DFT results

## AlB₅N₆ in R3, at 6 GPa
GGA-PBEsol results
lattice constant a: 4.566 Å
lattice constant c: 12.89 Å
density: 3.532 g/cm³
mean distance to the nearest neighbour: 1.582 Å
shortest distance from B to its first shell of neighbours: 1.532 Å
longest distance from B to its first shell of neighbours: 1.664 Å

## ordered HgSe₀.₅Te₀.₅ in R3m, +3% biaxial strain in the (10-10) plane
LDA results
calculated band gap: 0.00 eV

## Na2La2Ti3O10 in I4/mmm
WC results
calculated band gap: 2.09 eV
measured: band gap 3.5 eV (powder)

## CuO₂Tl in P4/mmm, at 12 GPa, started as P4/mmm
PW91 results
remark: doubtful
density of states within about 0.2 eV of the Fermi level: 0.317 states/eV per atom

## Cs₂F₆Hf in Fm-3m, at 5 GPa
mBJ+SOC results
remark: doubtful
hole mass (harmonic mean over directions): 5.927 m_e

## Se₂TaTe₂W in P3m1
PBE+D3(BJ) results
density: 9.441 g/cm³
mean distance to the nearest neighbour: 2.632 Å
lattice constant a: 3.457 Å
lattice constant c: 13.22 Å
mean distance from the Ta site to its 6 nearest neighbours: 2.680 Å

## NbOTe, sheet
r²SCAN results
density of states within about 0.2 eV of the Fermi level: 1.016 states/eV per atom

## Ni₂Pd₃PtSi₃ in Amm2, +3% uniaxial strain along [100]
LDA results
volume: 12.8 Å³ per atom

## BaS₃Sn in P6₃/mmc
GGA-PBEsol results
remark: doubtful: the gap is so narrow that the bands may be inverted
hole mass (harmonic mean over directions): 0.539 m_e

## CuAgCl2 in P-4m2, at 4 GPa
GLLB-SC results
calculated smallest direct gap: 2.021 eV

## W2CoPt in Pmm2, at 4 GPa
GGA-PBEsol results
density of states within about 0.2 eV of the Fermi level: 0.554 states/eV per atom
mean Fermi velocity: 4.535 10⁵ m/s

## MoW₆ in Fmmm, +0.75% uniaxial strain along [010]
PET-OMat-S (machine-learned potential) results
energy relative to the unstrained cell: 0.955 meV/atom
uniaxial stress, positive in tension: 2.568 GPa

## Al3Ni2 in R-3m, +3% biaxial strain in the (11-20) plane
SevenNet-l3i5 (machine-learned potential) results
volume: 14.0 Å³ per atom

## As₂In₃Sb in P3m1
vdW-DF-cx results
volume: 31.2 Å³ per atom

## Ni4Al3In in Im-3m
GGA-PBEsol results
bulk modulus: 164 GPa

## TaWMoS6, sheet
vdW-DF-C09 results
work function: 5.82 eV

## SnSi9 in R3m
MACE-MPA-0 (machine-learned potential) results
elastic constant C44: 33.68 GPa
Poisson's ratio (Hill average): 0.286
Vickers hardness (empirical estimate): 5.970 GPa
longitudinal speed of sound in a polycrystal: 6.839 km/s
transverse speed of sound in a polycrystal: 3.741 km/s
elastic Debye temperature: 444.4 K

## β-tin Ge
PBE+D3(BJ) results
volume: 18.9 Å³ per atom
measured: Ge (Fd-3m): volume 22.64 Å³/atom (298 K, diffraction)

## W2TaSi6 in C2/m
PET-OMat-S (machine-learned potential) results
lowest optical phonon at the zone centre (negative if imaginary): 124.4 cm⁻¹

## AlInO₃ in P6₃/mmc
GW (G0W0@PBE) results
calculated smallest direct gap: 4.460 eV

## GeO₄Ti in F-43m, at 6 GPa
BLYP results
calculated smallest direct gap: 4.460 eV

## Bi₂Pb₂Te₅ in P-3m1
optB88-vdW results
formation energy: -0.29 eV per atom
measured: formation enthalpy -225 kJ/mol, or -0.259 eV/atom

## Cd₃STe₅Zn₃ in Cm
Stillinger-Weber (force field) results
bulk modulus: 52 GPa

## rock-salt ZnO in Fm-3m, -2% biaxial strain in the (110) plane
rigid-ion Morse (force field) results
energy relative to the unstrained cell: 9.208 meV/atom
mean in-plane stress, positive in tension: -8.402 GPa

## GeSiO4 in Cmmm, at 4 GPa
GGA-PBE results
static dielectric constant: 12.6

## AgAlC₂Mn₆ in P4/mmm
GGA-PBE results
net magnetic moment: 1.09 μB per atom

## Ge4S2SeTe in Pm, +3% biaxial strain in the (001) plane
GW (G0W0@PBEsol) results
calculated band gap: 1.07 eV

## ordered Zr₀.₄Ti₀.₆N in C2/m, at 4.5 GPa
r²SCAN results
volume: 10.5 Å³ per atom

## AgAlCl₆K₂ in Fm-3m, -0.8% biaxial strain in the (001) plane
LDA results
calculated smallest direct gap: 1.618 eV

## Rb5Ag3 in P3m1
RPBE results
volume: 57.0 Å³ per atom

## cubic Cl₆K₂Te, at 1 GPa
GGA-PBE results
volume: 29.0 Å³ per atom
measured: Cl6K2Te (Fm-3m) at ambient pressure: volume 28.96 Å³/atom (diffraction)

## K₂Mn₃O₆Pd in R-3m
PBE+U results
formation energy: -1.55 eV per atom